Calculated properties

crystal	symmetry	case	functional	remark	result	measured
AlTiTaO6	P42nm	(100) surface, 4.6 Å film	DFT (r2SCAN)	-	calculated smallest direct gap 3.699 eV	-
Sr3Pd	Cmcm	neutral oxygen in an interstitial position (O_i), periodic cell with 24 atoms	MGGAC	-	density of states within about 0.4 eV of the Fermi level 0.648 states/eV per atom	-
K2MgC2O6	R-3m	boron replacing carbon (B_C), 1/8 substitution	r2SCAN+D3(BJ)	-	substitution energy -0.82 eV	-
Pb6SnSe2Te5	I4mm	arsenic replacing tellurium (As_Te) (site 1 of 5), 4% As-doped	DFT (r2SCAN)	-	mean distance from the doped site to its 6 nearest neighbours 3.006 Å	-
Mg2Cd3ZnS6	P3m1	In substituting for Cd (site 1 of 3), 1 in 12	HSE12s	doubtful	net spin moment of the cell 0.500 μB; largest spin moment on one atom 0.141 μB	-
C40 chromium disilicide	P6222	copper replacing chromium (Cu_Cr), 1/9 substitution	DFT (r2SCAN)	-	calculated gap between filled and empty levels 0.000 eV	-
Ta3Ga2N	P4132	(001) surface plane, film 5.2 angstroms in thickness	hybrid DFT (HSE06)	-	calculated band gap 0.00 eV	-
NbNi4P2	P42/mnm	-	MACE-MPA-0 (machine-learned potential)	-	shear modulus (Hill average) 77.30 GPa; Young's modulus (Hill average) 205.4 GPa; elastic constant C11 273.7 GPa; elastic constant C12 142.2 GPa; elastic constant C13 165.4 GPa; elastic constant C33 317.6 GPa	-
wolframite indium niobate	-	-	DFT (LDA)	doubtful: it includes the strain energy of another functional's geometry	formation energy -2.61 eV per atom	-
Sn4AsTe7	P-3m1	bromine replacing tellurium (Br_Te) (site 4 of 4), 1/21 substitution	DFT (r2SCAN)	doubtful: it includes the strain energy of another functional's geometry	substitution energy -0.92 eV	-
titanium ditelluride	R-3m	neutral tellurium vacancy defect (v_Te), periodic cell with 36 atoms	HSE12s	-	density of states within about 0.4 eV of the Fermi level 0.365 states/eV per atom	-
P2WO8	C2/m	silicon replacing phosphorus (Si_P) (site 2 of 2), 1/8 substitution	DFT (LDA)	doubtful: it includes the strain energy of another functional's geometry	substitution energy 0.21 eV	-
VMn2Ga	Fm-3m	-	DFT (r2SCAN)	doubtful	density of states within about 0.2 eV of the Fermi level 0.483 states/eV per atom; mean Fermi velocity 4.051 10⁵ m/s; spin polarisation near the Fermi level -3.95 %; largest spin moment on one atom 3.439 μB	ordered moment = 1.28 μB (for Mn, with roughly 8% anti-site disorder, at 6 K, by neutron diffraction)
Mg4Au2Sn	R-3m	(10-11) surface, 11.9 Å film	hybrid DFT (HSE06)	-	calculated band gap 0.00 eV	-
Y2Pt6Si	C2/m	-	PET-MAD-S 1.6 (machine-learned potential)	-	shear modulus (Hill average) 52.36 GPa; Young's modulus (Hill average) 141.4 GPa; Poisson's ratio (Hill average) 0.350; longitudinal speed of sound in a polycrystal 3.979 km/s; transverse speed of sound in a polycrystal 1.912 km/s; elastic Debye temperature 245.4 K	-
Co3Si	Cmcm	(010) surface plane, film 11.0 angstroms in thickness	BEEF-vdW	-	density of states within about 0.2 eV of the Fermi level 0.902 states/eV per atom; spin polarisation near the Fermi level -39.15 %; largest spin moment on one atom 1.768 μB	-